First-principles data

## Co₃Ga in #221
r²SCAN results
cell volume per atom: 11.6 Å³/atom

## RaBaPo₂ in #38
r²SCAN results
cell volume per atom: 45.6 Å³/atom

## C2NCl5 in P21/m
r²SCAN+D4 results
cell volume per atom: 22.9 Å³/atom

## La₂SbI₂ in #166
r²SCAN+D3 results
cell volume per atom: 39.3 Å³/atom

## VTcCl₆ in #157
r²SCAN+rVV10 results
cell volume per atom: 23.6 Å³/atom

## BaPd₅Pb₃ in #63, no spin
r²SCAN results
cell volume per atom: 23.0 Å³/atom

## Mg₃WN₄ in #63
GGA-PBEsol results
cell volume per atom: 13.4 Å³/atom

## K₄MnOF₄ in #11
r²SCAN results
cell volume per atom: 17.5 Å³/atom

## orthorhombic LaScO₃
r²SCAN+U results
cell volume per atom: 13.3 Å³/atom
expt.: volume = 13.31 Å³/atom (diffraction)

## LuFe₂CP in #63
r²SCAN results
cell volume per atom: 12.3 Å³/atom

## Sr₂NiTaO₆ in #87
r²SCAN+U results
cell volume per atom: 12.1 Å³/atom

## HfPdGe in #11
r²SCAN results
cell volume per atom: 16.8 Å³/atom

## tavorite Fe(SO₄)F in #15
r²SCAN+U results
cell volume per atom: 11.8 Å³/atom

## ZrWC₂ in #166, no spin
GGA-PBE results
cell volume per atom: 11.5 Å³/atom

## LiCaP in #194
r²SCAN results
cell volume per atom: 19.2 Å³/atom

## CoPd2O4 in Imma
r²SCAN+U results
cell volume per atom: 11.7 Å³/atom

## BeCN₂ in #7
r²SCAN results
cell volume per atom: 9.3 Å³/atom

## UTi4C2N3 in R-3m
r²SCAN results
cell volume per atom: 10.6 Å³/atom

## Tl2Hg6Te7 in P42nm
r²SCAN results
cell volume per atom: 36.6 Å³/atom

## LiBa4W2N7 in P2/c
r²SCAN+rVV10 results
cell volume per atom: 18.2 Å³/atom
expt.: volume = 18.39 Å³/atom (diffraction)

## KHf₃O₅N in #26
GGA-PBE results
cell volume per atom: 12.9 Å³/atom

## Mn₂O₃(OH) in #31
r²SCAN+U results
cell volume per atom: 9.3 Å³/atom

## BiCoO₃ in #148
r²SCAN+rVV10 results
cell volume per atom: 13.8 Å³/atom

## PdI₂Br₂ in #55
rev-vdW-DF2 results
cell volume per atom: 30.3 Å³/atom

## Ca₂BiVO₆ in #36
r²SCAN results
cell volume per atom: 14.7 Å³/atom

## Cu2BI5 in C2
HSE06+D3 results
cell volume per atom: 28.8 Å³/atom

## Al3VO6 in C2
r²SCAN+U results
cell volume per atom: 8.9 Å³/atom

## Y₄CoNi₃Sb₄ in #215
GGA-PBEsol results
cell volume per atom: 20.6 Å³/atom

## NaBaBO₃ in #12
HSE results
cell volume per atom: 13.6 Å³/atom
expt.: volume = 13.51 Å³/atom (diffraction)

## Li₄HgO₃ in #2
r²SCAN results
cell volume per atom: 10.4 Å³/atom

## W₄IrB₄ in #12
r²SCAN results
cell volume per atom: 10.9 Å³/atom

## BaThO3 in R-3c
r²SCAN results
cell volume per atom: 18.4 Å³/atom
expt.: BaThO3 (Pm-3m): volume = 17.98 Å³/atom (diffraction)